Calculated properties

| Crystal | Symmetry | Functional | Cell volume per atom [Å³ per atom] | experiment |
|---|---|---|---|---|
| La₂Th | P6/mmm, #191 | r²SCAN+rVV10 | 33.9 | - |
| Sc2Hf4TaN8 | I4/mmm | r2SCAN | 12.0 | - |
| Ni₈Cu₃Ga₄Sn₂Ge₂ | Pm, #6 | r2SCAN | 13.8 | - |
| TaPd₂ | Immm, #71 | r2SCAN | 15.5 | volume = 15.36 Å³/atom (diffraction) |
| K2TeSe3 | P213 | r²SCAN+rVV10 | 33.5 | - |
| HfTi3Si4 | Pm | r2SCAN | 15.3 | - |
| Bi₁₂MoSb₁₁Te₃₆ | P1, #1 | r²SCAN+rVV10 | 33.8 | - |
| SrCaYTaO₆ | P1̄, #2 | r2SCAN | 13.6 | - |
| CaO | P63/mmc | r2SCAN | 13.8 | CaO (Fm-3m): volume = 13.94 Å³/atom (298 K, diffraction) |
| Ta₂MoTe₆ | C2/m, #12 | r²SCAN+D4 | 27.4 | - |
| Rh₂SiSb | P2₁/m, #11 | PBEsol | 16.1 | - |
| InTaF₈ | Cmmm, #65 | r²SCAN+rVV10 | 13.0 | - |
| K₂ZnSi | Cmcm, #63 | r2SCAN | 30.4 | - |
| ordered In₀.₅Ga₀.₅Bi | I4̄2d, #122 | r²SCAN+rVV10 | 34.6 | - |
| GdNiO₂ | C2/m, #12 | r²SCAN+U | 16.1 | - |
| Os₃B₄ | P6₃/mmc, #194 | r2SCAN | 9.8 | - |
| ScGaO3 | Pnma | HSEsol | 9.8 | - |
| CuInO₃ | P6₃/mmc, #194 | r2SCAN | 11.3 | - |
| PbCeGe2O8 | I-4 | r2SCAN | 11.7 | - |
| BeSc2Se4 | Fd-3m | r2SCAN | 21.9 | - |
| LaY₅W₄Sb₂O₂₄ | P2, #3 | PBEsol | 12.7 | - |
| Na₂LiBiO₄ | P2/c, #13 | r²SCAN+rVV10 | 11.9 | - |
| BaBeO₂ | R3̄c, #167 | HSEsol | 14.8 | - |
| Li₃InGa₂O₆ | C2/m, #12 | r²SCAN+rVV10 | 9.4 | - |